Calculated properties

In the lab, SnS (Pnma) shows a cohesive energy of 682 kJ/mol (heats of formation). In the lab, SnS (herzenbergite, Pnma) shows a density of 5.197 g/cm³ (calculated from X-ray cell). At the r2SCAN+rVV10 level, SnS (Ama2) shows a volumetric mass density of 5.13 g/cm^3, an energy relative to competing phases of 19 meV atom⁻¹ and a cohesive energy E$_{c}$ of 3.77 eV/atom.
At the HSE06 level, Sr$_{2}$BiTaO$_{6}$ (No. 14) shows a theoretical bandgap energy of 3.5 eV.
According to a calculation of effective masses (r2SCAN on HSE06's structure, without spin-orbit coupling), KAlTe$_{2}$ (No. 122) has a m$_{h}$* along the lightest direction of 0.46 m_e, a maximum eigenvalue of the hole effective-mass tensor of 1.05 m_e, a vertical energy spacing from the valence band edge to the next band below of 0.56 eV, a smallest vertical gap to the next band up among states near the conduction band edge of 0.47 eV and a min[E$_{VB1}$(k) − E$_{VB2}$(k)] for the top two valence bands near the VBM (r2SCAN) of 0.48 eV.
At the HSE06 level, NaNbTe₂ (No. 194) shows a theoretical bandgap energy of 0.9 eV.
At the r2SCAN level, ThSe2 (Fm-3m) shows a thermal pressure coefficient at 300 K (r2SCAN) of 2.44 MPa/K.
At the r2SCAN+rVV10 level, Hg$_{2}$SnBr$_{6}$ (No. 12) shows a lowest optical phonon frequency at Γ of 16 cm⁻¹ and a highest optical phonon frequency for q → 0 including the nonanalytic term of 208 cm⁻¹.
According to time-dependent LDA, BeH$_{2}$S$_{2}$ (No. 43) has a main peak position of the TDDFT energy-loss function of 20.2 eV.
According to r2SCAN+D4, Ga$_{4}$GeSiS$_{4}$ (No. 160) has an average volume per atom of 22 Å^3/atom.
According to HSE06, Rh2Ge3Te3 (R-3) has a theoretical minimum direct band gap of 0.84 eV.
In the lab, Cu3Se2 (P-421m) shows a volume of 17.56 Å³/atom (diffraction). According to rev-vdW-DF2, Cu$_{3}$Se$_{2}$ (No. 113) has an average volume per atom of 18 Å^3/atom.
At the PBEsol, Reuss's bound at 300 K level, YPtSb (P63mc) shows a B$_{R}$ (300 K, PBEsol) of 97.6 GPa.
Measurements on HfS2 (P-3m1) find a band gap of 1.9 eV. According to evGW0, 1T-HfS2 (P-3m1) has a theoretical bandgap energy of 2.2 eV.
According to HSE06, WO$_{2}$F$_{2}$ (No. 63) has a theoretical minimum direct band gap of 5.53 eV.
According to r2SCAN+rVV10, LiBe$_{2}$F$_{5}$ (No. 37) has a formation energy of -3.4 eV/atom.
According to r2SCAN, CaLa3Ni2N2 (Amm2) has a magnetic moment per atom of 0.0 Bohr magnetons per atom.
At the r2SCAN+rVV10 level, Na$_{3}$VSeS$_{3}$ (No. 4) shows a magnetic moment per atom of 0.0 Bohr magnetons per atom.
At the a learned potential, at 300 K with vibrations, on a structure that the potential relaxed and DFT didn't level, KBaP (No. 189) shows a V(300 K) from an ML potential including phonons of 32.62 Å^3/atom.
At the r2SCAN level, Tm$_{2}$Hg$_{4}$Cd$_{2}$Zn (No. 12) shows an average volume per atom of 22 Å^3/atom.
According to LDA, Re$_{3}$Tc (No. 221) has a magnetic moment per atom of 0.0 Bohr magnetons per atom.
At the r2SCAN+rVV10 level, KBa2NbS4F2 (P-1) shows an average volume per atom of 27 Å^3/atom.
According to r2SCAN, HfTiTcB2 (Pmc21) has a bulk resistivity at room temperature of 14 micro-ohm cm.
When MnSi (P213) is measured, the band gap is 0 eV (a metal, no gap). According to r2SCAN, MnSi (No. 221) (non-spin-polarized) has a theoretical bandgap energy of 0.0 eV.
According to G0W0 with spin-orbit coupling, CsBrF6 (R-3) has a theoretical bandgap energy of 7.2 eV.
According to r2SCAN, Li$_{3}$SrCuN$_{2}$ (No. 109) has a volumetric mass density of 3.52 g/cm^3, an energy relative to competing phases of 18 meV atom⁻¹ and a cohesive energy E$_{c}$ of 3.35 eV/atom.
According to r2SCAN, NaNbMoO6 (R3) has a volumetric mass density of 4.43 g/cm^3 and a cohesive energy E$_{c}$ of 5.78 eV/atom.
According to r2SCAN+rVV10, LuYO$_{3}$ (No. 161) has an average volume per atom of 14 Å^3/atom.
At the BEEF-vdW level, 1H-CaAlSi shows a magnetic moment per atom of 0.0 Bohr magnetons per atom.
According to r2SCAN, from the elastic constants, CsNbMoN$_{4}$ (No. 173) has a longitudinal sound velocity v$_{l}$ (polycrystalline average) of 4.18 km s⁻¹, a v$_{t}$ (polycrystal) of 2.54 km s⁻¹ and a Debye characteristic temperature from elastic data of 300 K.
According to r2SCANh, Nd$_{2}$Zn$_{3}$P$_{4}$ (No. 194) (remark: 4f levels left out) has a theoretical minimum direct band gap of 1.38 eV.
According to r2SCAN+rVV10, Ba$_{2}$La$_{2}$Bi$_{3}$ (No. 166) has a volumetric mass density of 6.11 g/cm^3, an energy relative to competing phases of 134 meV atom⁻¹ and a cohesive energy E$_{c}$ of 4.02 eV/atom.
According to r2SCAN, CaAl2C2 (P-3m1) has an energy relative to competing phases of -87 meV atom⁻¹.
At the a learned potential, at 300 K with vibrations, on a structure that the potential relaxed and DFT didn't level, LiNi2MnO4 (Cmmm) shows a V(300 K) from an ML potential including phonons of 9.10 Å^3/atom.